Calculated properties

At the HSE06 level, BaPbRuGe$_2$ in I4mm (remark: without LO-TO splitting) shows a highest zone-center phonon frequency of 225 cm-1.

According to r2SCAN+rVV10, VPtTe$_4$ in P2/m (remark: doubtful: it includes the strain energy of another functional's geometry) has a formation energy of -0.40 eV/atom.

At the r2SCAN level, Rh$_6$PdCu in C2/m shows a lattice constant a of 8.480 Å, a lattice constant b of 11.38 Å, a lattice constant c of 7.579 Å, a density of 11.99 g/cm³, a mean distance to the nearest neighbour of 2.647 Å and a β of the conventional cell of 116.6 °.

At the PBEsol+SOC level, Fe$_7$Co in R$\bar{3}$m shows a net magnetic moment of 2.21 μB/atom.

At the rSCAN level, chalcopyrite MgSiP$_2$ shows a volume of 20.7 Å³/atom. Measurements on MgSiP2 (I-42d) find a volume of 20.65 Å³/atom (diffraction).

At the RPA@r2SCAN level, RhBO3 in R-3c (remark: doubtful: it includes the strain energy of another functional's geometry) shows a formation energy of -1.73 eV/atom.

According to PBEsol+DMFT, WMo2O6 in C222 has a largest lasting moment of a d shell in the paramagnet of 0.467 μB, a largest instantaneous moment of a d shell of 1.669 μB and a mass enhancement of the quasiparticles of 1.358.

According to HSE06, ZnPbSi4N2 in P-6m2 (on the lattice of ZnPbGe4N2) has a density of states within about 0.2 eV of the Fermi level of 0.254 states/eV per atom.

According to PBEsol, BaCaSnBiO6 in F-43m (at 9 GPa) has a calculated band gap of 0.00 eV.

According to Stillinger-Weber (force field), CdHgSSe in R3m has a shear modulus (Hill average) of 27.94 GPa, a Young's modulus (Hill average) of 72.38 GPa, an elastic constant C11 of 99.14 GPa, an elastic constant C12 of 39.69 GPa, an elastic constant C13 of 37.31 GPa and an elastic constant C33 of 103.3 GPa.

According to GAM, Mn3Fe7Ni2Pd2 in P4mm has a density of states within about 0.4 eV of the Fermi level of 0.691 states/eV per atom and a spin polarisation near the Fermi level of -29.62 %.

According to HSE06, NiCuPt in Imma (at 4.5 GPa) has a net magnetic moment of 0.24 μB/atom.

At the r2SCAN level, CF$_4$ in C2/c shows a calculated band gap of 10.48 eV.

At the HSE12s level, Ba2Mo2PO5 in P4/mmm shows a volume of 14.2 Å³/atom.

According to r2SCAN+SOC, L12 FePd3 in Pm-3m has a net magnetic moment of 1.10 μB/atom. Measurements on it find a saturation moment per atom of 1 μB (Cu3Au type, approximate value).

At the MACE-MPA-0 (machine-learned potential) level, Hg2K2STeSe in Cm (remark: without LO-TO splitting) shows a highest zone-center phonon frequency of 254 cm-1.

At the MACE-MPA-0 (machine-learned potential) level, MnCr2PbSe6 in R3 shows a formation energy of -0.40 eV/atom.

At the SOGGA level, Sr2CaPBi in P4/mmm, no. 123 shows a formation energy of -0.89 eV/atom.

At the HSE06 level, Sn$_3$Ge$_2$SiN$_8$ in R3m (+0.5% uniaxial strain along [1-100]) shows a mean electron effective mass of 0.24 m_e.

At the TPSS level, Ti$_3$Co$_3$GeSi$_2$ in P$\bar{6}$ (+3% uniaxial strain along [0001], other dimensions held) shows a density of states within about 0.2 eV of the Fermi level of 0.701 states/eV per atom.

According to PBEsol, Ta$_5$Co$_4$Mo in P4/mmm has a volume of 14.3 Å³/atom.

At the PBEsol level, Al$_2$NbVO$_8$ in Pmma (-1.2% biaxial strain in the (001) plane) shows a volume of 11.5 Å³/atom.

According to PET-OMat-S (machine-learned potential), Zn$_2$SbPO$_6$ in Cmcm (remark: without LO-TO splitting) has a highest zone-center phonon frequency of 1100 cm-1.

At the r2SCAN level, Ga$_5$AlN$_3$As$_3$ in P3m1 shows a formation energy of -0.27 eV/atom.